DFT results

Compound & Space group & Case & Theory & Remark & Result & experiment \\
\hline
LiRbCl2 & #129 & - & PBEsol+D3(BJ) & - & electron effective mass 0.41 m_0 & - \\
NbTaB4 & #51 & 2 + 2 superlattice & PBEsol & - & λ 0.757; mean free path of electrons at 300 K 6.933 nm & - \\
InAl2Fe2Mn & #139 & - & HSE12 & doubtful: the cell isn't fully relaxed & magnetization M 1.51 Bohr magnetons per atom & - \\
Pb3ZrSr4O12 & #2 & +1.6% biaxial strain in the (010) plane & r²SCAN & - & longest Sr bond length in the first coordination shell 3.013 Å; lattice strain Δd/d_0 of the (010) planes -1.364 % & - \\
VMo & P4/nmm & 2 + 2 superlattice & r²SCAN & - & calculated energy band gap 0.00 eV & - \\
Mo3Nb5 & #123 & +2% biaxial strain in the (100) plane, other dimensions held & r²SCAN & - & nearest-neighbor distance averaged over all atoms 2.805 Å; min. Mo–1NN distance 2.793 Å; longest Mo bond length in the first coordination shell 2.839 Å & - \\
Al3Ni2Ru & #123 & - & r²SCAN & - & bulk elastic modulus 187 GPa & - \\
Li2AuInCl6 & R3 & - & r²SCAN & - & formation enthalpy -1.39 eV atom⁻¹ & - \\
WRuO5 & #107 & - & PBEsol+DMFT & - & long-time d-shell moment in the paramagnet (maximum over sites) 0.992 μ_B; maximum instantaneous local moment of a d shell 1.738 μ_B; quasiparticle mass enhancement factor m*/m_b 2.096 & - \\
In2Ni4Co2BC & #139 & on the lattice of Ir2Ni4In2BC & r²SCAN & - & magnetization M 0.29 Bohr magnetons per atom & - \\
Al8PAs7 & R3m & - & AM05 & doubtful: it includes the strain energy of another functional's geometry & formation enthalpy -0.41 eV atom⁻¹ & - \\
eta-AuSn4 & Ccce & -1.5% uniaxial strain along [100] & PBEsol & - & atomic volume 24.8 Å3/atom & unstrained AuSn4 (Aea2): volume = 24.84 Å³/atom (diffraction) \\
Mg4Se3Te & #8 & - & r²SCAN & - & atomic volume 28.0 Å3/atom & - \\
Sn2Sc2Se5 & P-3m1 & - & HSE06 & - & calculated minimum direct energy gap 0.842 eV & - \\
Zn2PdBa & #166 & +2.4% biaxial strain in the (0001) plane & HSE12s+SOC & - & calculated energy band gap 0.00 eV & - \\
In3GaN4 & #31 & - & PBEsol & - & atomic volume 14.3 Å3/atom & - \\
SnPb2CaTe4 & #123 & +2.4% biaxial strain in the (001) plane, other dimensions held & MACE-MPA-0 (machine-learned potential) & - & energy difference ΔE with respect to the unstrained lattice 11.58 meV atom⁻¹; ⟨σ_∥⟩ (tension positive) 2.129 GPa & - \\
Lu4Sr2BaO9 & #146 & - & MACE-MPA-0 (machine-learned potential) & - & Hill shear modulus 59.38 GPa; E_Hill 152.2 GPa; elastic constant C11 210.6 GPa; elastic constant C12 85.99 GPa; elastic constant C13 55.30 GPa; elastic constant C33 231.1 GPa & - \\
CsH & #194 & - & r²SCAN & - & atomic volume 31.5 Å3/atom & CsH (Fm-3m): volume = 32.40 Å³/atom (diffraction) \\
B3AlNSb3 & #160 & - & PET-OMAD-S (machine-learned potential) & without LO-TO splitting & top zone-centre optical mode 797 cm⁻¹ & - \\
InLi2Pt & #123 & - & MACE-MPA-0 (machine-learned potential) & - & elastic constant C44 37.93 GPa; Poisson's ratio (Voigt–Reuss–Hill average) 0.290; polycrystalline longitudinal elastic wave velocity v_l 3.477 km/s; aggregate shear-wave velocity V_S 1.892 km/s; Debye temperature (elastic) 248.7 K & - \\
HfNiP & P-6m2 & +1.2% biaxial strain in the (0001) plane & r²SCAN & - & min. optical phonon freq. at Γ (imag. as negative) 128.6 cm⁻¹ & - \\
CuAl & Amm2 & - & LDA & - & electronic DOS in a window of about ±0.2 eV centered on the Fermi energy 0.277 states/eV per atom & - \\
Ti2CuAl & Pmmm & - & PBEsol & without LO-TO splitting & top zone-centre optical mode 344 cm⁻¹ & - \\
PdNiLaAs2 & #119 & +1.5% biaxial strain in the (110) plane & PBEsol & - & atomic volume 18.2 Å3/atom & - \\
Zn2Hg4STe5 & P3m1 & - & Stillinger-Weber (force field) & - & min. optical phonon freq. at Γ (imag. as negative) 20.89 cm⁻¹ & - \\
KRb2InCl6 & R-3 & - & TPSSh & - & calculated minimum direct energy gap 4.994 eV & - \\
Ti2MgCaO6 & #146 & - & DSH & - & calculated energy band gap 6.50 eV & - \\
CdAlBiSe & R3m & - & r2SCAN+D3(BJ) & - & calculated energy band gap 0.16 eV & - \\
Ba10CaLa & I4/mmm & +1% biaxial strain in the (100) plane & PBEsol & - & min. optical phonon freq. at Γ (imag. as negative) 26.32 cm⁻¹ & - \\
SrNaSb & #216 & - & TM & - & formation enthalpy -0.77 eV atom⁻¹ & - \\
Ga2HfMg & #123 & - & LAK & - & atomic volume 18.0 Å3/atom & - \\